{"formula": "ordered CdS₀.₅Se₀.₅", "sg": "P3m1", "case": "under biaxial strain of +0.5% in the (0001) plane", "xc": "HSE06@PBE", "calculated band gap Eg [eV]": 1.45}
{"formula": "ordered Bi₂SbTe₂.₅Se₀.₅", "sg": "P3m1", "case": "under biaxial strain of +1% in the (0001) plane", "xc": "PBEsol+D3(BJ)", "remark": "doubtful: the gap is so narrow that the bands may be crossed or inverted", "calculated band gap Eg [eV]": 0.03}
{"formula": "cubic SnTe", "case": "under 1.5 GPa pressure", "expt.": "SnTe (Fm-3m) at ambient pressure: volume 31.55 Å³/atom (diffraction)", "xc": "PW91", "cell volume per atom [Å3/atom]": 31.6}
{"formula": "FeMn", "sg": "P4/mmm", "case": "under biaxial strain of -3% in the (100) plane", "xc": "LDA", "remark": "doubtful", "density of states N(E) averaged over approximately EF ± 0.2 eV [states/eV per atom]": 1.388, "mean magnitude of the group velocity on the Fermi surface [10⁵ m/s]": 3.465, "E_strained − E_unstrained [meV/atom]": 43.54, "mean in-plane stress σ∥ (positive = tensile) [GPa]": -24.51}
{"formula": "Ba₂GaO₆Sb", "sg": "P4/mmm", "case": "in the unit cell of Ba₂InSbO₆", "xc": "PBEsol", "remark": "doubtful", "density of states N(E) averaged over approximately EF ± 0.2 eV [states/eV per atom]": 0.035}
{"formula": "ordered Sn₀.₅Si₀.₅O₂", "sg": "Pmn2₁", "case": "+1% biaxial strain in (001), no Poisson relaxation", "xc": "PBE", "average nearest-neighbor distance ⟨dNN⟩ [angstrom]": 1.882, "shortest O–X distance (X in the first shell) [angstrom]": 1.789, "largest O–ligand distance in the first coordination shell [angstrom]": 2.138}
{"formula": "B2NAs", "sg": "Cmm2", "xc": "PBE+D3(BJ)", "mass density [g/cm3]": 3.344, "average nearest-neighbor distance ⟨dNN⟩ [angstrom]": 1.586, "lattice parameter a [angstrom]": 2.905, "cell length b [angstrom]": 7.278, "lattice parameter c [angstrom]": 5.192, "avg. NN distance at the As site (3 neighbors) [angstrom]": 1.894}
{"formula": "Lu3CuS3Te2", "sg": "P-62m", "case": "+3% biaxial strain in the (10-10) plane", "xc": "PBE", "hole effective mass mh* harmonically averaged over directions [mₑ]": 1.243, "E_strained − E_unstrained [meV/atom]": 7.246, "mean in-plane stress σ∥ (positive = tensile) [GPa]": 1.133}
{"formula": "Al₇LaN₈", "sg": "P4/mmm", "xc": "PBEsol", "E_f [eV/atom]": -1.04}
{"formula": "InScSe₂Te", "sg": "R3m", "xc": "PBE+D3(BJ)", "remark": "doubtful: the cell is unstable against strain in DFT", "single-crystal elastic constant C11 [GPa]": 71.35, "single-crystal elastic constant C12 [GPa]": 46.42, "single-crystal elastic constant C13 [GPa]": 20.43, "single-crystal elastic constant C33 [GPa]": 51.64, "single-crystal elastic constant C44 [GPa]": 2.32}
{"formula": "hcp Sc", "expt.": "a = 3.31 Å (hcp), density 2.99 g/cm³ (α, 293 K)", "xc": "PBE", "lattice parameter a [angstrom]": 3.320, "lattice parameter c [angstrom]": 5.164, "mass density [g/cm3]": 3.029, "average nearest-neighbor distance ⟨dNN⟩ [angstrom]": 3.216, "shortest Sc–X distance (X in the first shell) [angstrom]": 3.216, "largest Sc–ligand distance in the first coordination shell [angstrom]": 3.320}
{"formula": "Y3Si6N11", "sg": "P4bm", "case": "+2% uniaxial strain along [001]", "xc": "MACE-MPA-0+D3(BJ) (machine-learned potential)", "E_strained − E_unstrained [meV/atom]": 4.139, "uniaxial stress (tension positive) [GPa]": 5.592}
{"formula": "AuCu3-type ScIn3", "sg": "Pm-3m", "xc": "r2SCAN+rVV10", "density of states N(E) averaged over approximately EF ± 0.2 eV [states/eV per atom]": 0.463, "G_VRH [GPa]": 27.54, "aggregate Young's modulus Y (VRH) [GPa]": 72.69, "single-crystal elastic constant C11 [GPa]": 108.4, "single-crystal elastic constant C12 [GPa]": 46.74, "single-crystal elastic constant C44 [GPa]": 25.53}
{"formula": "Na₄O₄Sn", "sg": "P1̄", "case": "uniaxial strain ε = -4.5% along [001]", "xc": "HSE06@PBE", "calculated band gap Eg [eV]": 3.77}
{"formula": "Br₂CaCsI", "sg": "P4/mmm", "xc": "r²SCAN", "mass density [g/cm3]": 3.759, "average nearest-neighbor distance ⟨dNN⟩ [angstrom]": 3.145, "lattice parameter a [angstrom]": 5.719, "lattice parameter c [angstrom]": 6.208, "avg. NN distance at the Ca site (6 neighbors) [angstrom]": 2.941}
{"formula": "ordered Sn₀.₁₂₅Si₀.₈₇₅", "sg": "P4̄3m", "case": "under biaxial strain of +0.5% in the (001) plane", "xc": "AM05", "remark": "without LO-TO splitting", "maximum zone-center phonon frequency (no LO-TO splitting) [cm⁻¹]": 471}
{"formula": "hexagonal diamond Si", "sg": "P63/mmc", "case": "+0.5% uniaxial strain along [1-100]", "expt.": "unstrained Si (4-layer polytype, P63/mmc): band gap 1.2 eV (optical transmission)", "xc": "PBE0", "calculated band gap Eg [eV]": 1.69}
{"formula": "Cd₄CuGaO₆", "sg": "P2/m", "xc": "PBE", "E_f [eV/atom]": -1.17}
{"formula": "PdRhSnTi", "sg": "F4̄3m", "case": "under 15 GPa pressure", "xc": "SCAN", "calculated band gap Eg [eV]": 0.00}
{"formula": "ordered ZrS₁.₅Se₀.₅", "case": "two-dimensional crystal, in-plane εxx = εyy = +0.8%", "xc": "GFN1-xTB (tight binding)", "remark": "doubtful", "hole effective mass mh* harmonically averaged over directions [mₑ]": 3.719}
{"formula": "Se₂Te", "sg": "P4₃2₁2", "xc": "PET-MAD-S 1.6 (machine-learned potential)", "lowest optical phonon frequency at Γ (imaginary shown as negative) [cm⁻¹]": 23.50}
{"formula": "ordered Si₂Ge₀.₅Sn₀.₅C", "sg": "Pm", "case": "57% unlike-species pairs, Pm ordering", "xc": "SevenNet-l3i5 (machine-learned potential)", "remark": "doubtful: it relaxed to a cell whose proportions differ from the given one's by over 8%", "cell volume per atom [Å3/atom]": 16.8}
{"formula": "ordered Hf₀.₆Zr₀.₄Se₂", "sg": "P3̄m1", "case": "under biaxial strain of -0.5% in the (0001) plane", "xc": "MACE-MPA-0+D3(BJ) (machine-learned potential)", "lowest optical phonon frequency at Γ (imaginary shown as negative) [cm⁻¹]": 13.19}
{"formula": "CSi", "sg": "P6₃/mmc", "expt.": "CSi (3-layer polytype, F-43m): highest zone-centre phonon 795 cm⁻¹ (Raman)", "xc": "GFN1-xTB (tight binding)", "remark": "without LO-TO splitting", "maximum zone-center phonon frequency (no LO-TO splitting) [cm⁻¹]": 889}
{"formula": "Fe₂NiRu", "sg": "P4/mmm", "xc": "PET-OMat-S (machine-learned potential)", "remark": "not the ground state", "cell volume per atom [Å3/atom]": 12.3}
{"formula": "Mg2BeZn3Te6", "sg": "P3m1", "xc": "PBEsol", "E_f [eV/atom]": -0.49}
{"formula": "Al₃AsPSb", "sg": "P3m1", "xc": "LAK", "conduction-band effective mass [mₑ]": 0.38}
{"formula": "Li2MnFeO4", "sg": "P2", "case": "-0.5% biaxial strain in the (001) plane", "xc": "PBE", "largest local spin magnetic moment μ_spin [μ_B]": 3.519, "E_strained − E_unstrained [meV/atom]": 0.274, "mean in-plane stress σ∥ (positive = tensile) [GPa]": -1.034}
{"formula": "Br₄FLi₅", "sg": "I4/mmm", "xc": "PBEsol", "mass density [g/cm3]": 3.243, "average nearest-neighbor distance ⟨dNN⟩ [angstrom]": 2.377, "lattice parameter a [angstrom]": 8.610, "lattice parameter c [angstrom]": 5.157, "mean first-shell distance ⟨R⟩ for the Li site [angstrom]": 2.568}
{"formula": "IMnNiP", "sg": "P3m1", "xc": "PET-OMat-S (machine-learned potential)", "cell volume per atom [Å3/atom]": 18.6}
{"formula": "C40 CrSi₂", "expt.": "highest zone-centre phonon 456 cm⁻¹ (single crystal, 295 K, circularly polarised Raman)", "xc": "r²SCAN", "remark": "without LO-TO splitting", "maximum zone-center phonon frequency (no LO-TO splitting) [cm⁻¹]": 490}
{"formula": "CN₂Nb₃", "sg": "P3̄m1", "xc": "PBE", "remark": "doubtful: it includes the strain energy of another functional's geometry", "E_f [eV/atom]": -0.87}